First-principles data

Compound & Symmetry & Case & Method & Remark & Atomic volume [Å³ per atom] & measured \\
\hline
tetragonal Ga5NiEr & P4/mmm & - & SevenNet-0 (machine-learned potential) & - & 17.5 & - \\
stannite-type SnCdCu2Te4 & - & -1.2% (110) biaxial strain & MACE-MPA-0 (machine-learned potential) & - & 30.8 & - \\
rhombohedral In3Ni8Ag & R3m & at 2.5 gigapascals & PBEsol & - & 13.0 & - \\
tetragonal Cd2SSe & P4/mmm & - & r2SCAN & - & 21.8 & - \\
cubic sodium tetraselenoantimonate & I-43m & at 3 gigapascals & PBEsol & - & 22.8 & Na3SbSe4 (I-43m) at ambient pressure: volume 26.38 Å³/atom (diffraction) \\
orthorhombic carbon diselenide & Pnma & at 4 gigapascals & CHGNet 0.3.0+D3(BJ) (machine-learned potential) & doubtful: it relaxed to a cell whose proportions differ from the given one's by over 8% & 21.9 & - \\
monoclinic Si5C & P2/m & - & r2SCAN & - & 16.5 & - \\
cubic PbRuNbLi & F-43m & - & PET-OMat-S+D3(BJ) (machine-learned potential) & - & 16.0 & - \\
orthorhombic Ga3Pt5 & Pbam & under uniaxial strain of -2% in the [001] direction & r2SCAN & - & 14.9 & unstrained Ga3Pt5 (Cmmm): volume 14.74 Å³/atom (diffraction) \\
rhombohedral CuLuO2 & R-3m & under uniaxial strain of -0.8% in the [1-100] direction & MACE-MPA-0 (machine-learned potential) & - & 14.6 & - \\
orthorhombic Sn2Nb & Fddd & - & PET-OMat-S (machine-learned potential) & - & 22.8 & volume 22.12 Å³/atom (diffraction) \\
Li2SnGeSe4 & I-42m & - & mBEEF & doubtful: it relaxed to a cell whose proportions differ from the given one's by over 8% & 23.9 & - \\
1T-moly disulfide & P-3m1 & at 2 gigapascals & rev-vdW-DF2 & - & 16.9 & MoS2 (R3m) at ambient pressure: volume 17.73 Å³/atom (diffraction) \\
hcp Ru & P63/mmc & - & PBEsol & - & 13.3 & volume 13.57 Å³/atom (diffraction) \\
orthorhombic iridium diboride & Pmmn & at 20 gigapascals & PET-OMat-S (machine-learned potential) & doubtful: it relaxed to a cell whose proportions differ from the given one's by over 8% & 8.9 & - \\
PbFCl-type NdSF & - & - & r2SCAN & - & 17.8 & volume 17.88 Å³/atom (diffraction) \\
monoclinic NiAgPt2Si4 & Pm & -1.5% (001) biaxial strain & PBEsol & - & 14.3 & - \\
VCo2Ge & Fm-3m & - & PET-OMat-S (machine-learned potential) & - & 12.0 & - \\
tetragonal Ta2Mn2CSi2 & I4/mmm & - & HSE06 & doubtful & 13.8 & - \\
rhombohedral HgMg4S5 & R-3m & - & PBEsol & - & 18.1 & - \\
tetragonal Fe2La2O3S2 & I4/mmm & under uniaxial strain of -1.2% in the [110] direction & PET-OMat-S (machine-learned potential) & - & 16.8 & - \\
rhombohedral Ni4Ta & R-3m & - & BEEF-vdW & - & 12.9 & - \\
rhombohedral Sn6AgCo & R-3 & - & HSE06 & - & 24.1 & - \\
rhombohedral magnesium metagermanate & R3 & R3-ordered, unlike-pair fraction 88% & r2SCAN & - & 9.5 & MgGeO3 (C2/c): volume 10.88 Å³/atom (293 K, diffraction) \\